When MgO (Fm-3m) is measured, the volume is 9.31 Å³/atom (296 K, diffraction). Within DFT-PBE, MgO (space group P63mc) is found to have a mean atomic volume of 12 A^3/atom.
Al₅P₂As₃ (space group R3m) (+0.5% biaxial strain in the (0001) plane) was studied in DFT-PBE, where its mean atomic volume equals 23 A^3/atom.
Hf₃SnO₈ (space group P4̄m2) was studied in DFT-PBEsol, where its mean atomic volume equals 11 A^3/atom.
Within PET-OMat-S (machine-learned potential), CdHgTe₂ (space group R3m) (+3% uniaxial strain along [0001]) is found to have a mean atomic volume of 37 A^3/atom.
Within MACE-MPA-0 (machine-learned potential), LiFe₆Ga₄ (space group R3̄m) (-1.5% biaxial strain in the (0001) plane) is found to have a mean atomic volume of 13 A^3/atom.
Within MACE-MPA-0 (machine-learned potential), InScN₂ (space group P3m1) is found to have a mean atomic volume of 15 A^3/atom.
Experimentally, unstrained CdSe (P63mc) has a volume of 28.05 Å³/atom (diffraction). wurtzite CdSe (+1.2% biaxial strain in the (0001) plane) was studied in DFT (r2SCAN), where its mean atomic volume equals 29 A^3/atom.
InGaBSb₃ (space group Cm) (-1% uniaxial strain along [010]) was studied in PET-OMat-S (machine-learned potential), where its mean atomic volume equals 27 A^3/atom.
Within DFT (r2SCAN), Cu2InGaO4 (space group C2/m) (at 2.5 GPa) is found to have a mean atomic volume of 12 A^3/atom.
AuCu3Ge4 (space group P2/m) was studied in PW91, where its mean atomic volume equals 17 A^3/atom.
Within SevenNet-l3i5+D3(BJ) (machine-learned potential), BaSrTi₂O₆ (space group Amm2) (-2.4% biaxial strain in the (001) plane) is found to have a mean atomic volume of 12 A^3/atom.
GeSi7 (space group C2/m) (-1.5% biaxial strain in the (010) plane) was studied in DFT-PBEsol, where its mean atomic volume equals 20 A^3/atom.
Within PET-OMat-S (machine-learned potential), Pd4Au3Ag2In3 (space group P-3m1) is found to have a mean atomic volume of 18 A^3/atom.
Within PET-OMat-S (machine-learned potential), Li₂Cu₂TiS₄ (space group I4̄2m) is found to have a mean atomic volume of 18 A^3/atom.
Within DFT-PBEsol, Zr₃N₂O₃ (space group Cmc2₁) (+1.5% biaxial strain in the (001) plane) is found to have a mean atomic volume of 14 A^3/atom.
Within DFT (r2SCAN), PtPdSi₂ (space group Pmc2₁) (-2% uniaxial strain along [001]) is found to have a mean atomic volume of 15 A^3/atom.
CaMgF₄ (space group Cmmm) (+3.6% uniaxial strain along [100]) was studied in DFT-PBEsol, where its mean atomic volume equals 14 A^3/atom.
Within DFT-PBE, SnGe₂SiO₈ (space group Pmmm) is found to have a mean atomic volume of 10 A^3/atom.
Experiment gives Re (P63/mmc) a volume of 14.71 Å³/atom (diffraction). fcc Re was studied in rev-vdW-DF2, where its mean atomic volume equals 15 A^3/atom.
Within rev-vdW-DF2, GeTe₃S (space group Cm) is found to have a mean atomic volume of 29 A^3/atom.
In the lab, VOF3 (P21/c) shows a volume of 13.02 Å³/atom (183 K, diffraction). VOF₃ (space group P2₁/c) was studied in PBE+D3(BJ), where its mean atomic volume equals 14 A^3/atom.
TaNb₂N₃ (space group P6̄m2) was studied in revTPSS, where its mean atomic volume equals 11 A^3/atom.
MnFePtCo (space group P4mm) (+2.4% biaxial strain in the (100) plane) was studied in PET-OMat-S (machine-learned potential), where its mean atomic volume equals 14 A^3/atom.
Within DFT-PBE, AuCuSn₂ (space group P3̄m1) (-1.2% uniaxial strain along [0001]) is found to have a mean atomic volume of 22 A^3/atom.